Task: estimate the r2SCAN result for CoNiAl<sub>12</sub> (P-1) ([001] axis strained uniaxially by -1.2%).
Answer: lattice constant a 5.327 Å, unit-cell edge length b 5.485 Å, lattice parameter c 8.023 Å, crystal density 3.506 g/cm³, nearest-neighbor distance averaged over all atoms 2.528 Å and d<sub>min</sub>(Al–first shell) 2.431 Å

Q: What does r2SCAN give for Ti2MnRh2CuGa2 (P-4m2)?
A: The lattice constant a is 4.212 Å, the lattice parameter c is 6.065 Å, the crystal density is 8.633 g/cm³ and the nearest-neighbor distance averaged over all atoms is 2.576 Å.

Q: What does HSE06+D3 give for phosphorus trifluoride (Ama2)?
A: The lattice constant a is 8.017 Å, the unit-cell edge length b is 8.134 Å, the lattice parameter c is 4.471 Å, the crystal density is 2.004 g/cm³, the nearest-neighbor distance averaged over all atoms is 1.576 Å and the d<sub>min</sub>(P–first shell) is 1.575 Å.

Q: What does rVV10 give for C20H17N3O3 (P1) (at 1.5 GPa)?
A: The lattice constant a is 5.242 Å, the unit-cell edge length b is 8.795 Å, the lattice parameter c is 9.137 Å, the crystal density is 1.532 g/cm³, the nearest-neighbor distance averaged over all atoms is 1.145 Å and the d<sub>min</sub>(C–first shell) is 1.086 Å.
In experiments on C20H17N3O3 (P1), a = 5.707, b = 8.886, c = 9.503 Å (single crystal, 293 K, single-crystal X-ray diffraction, on the paper's own axes).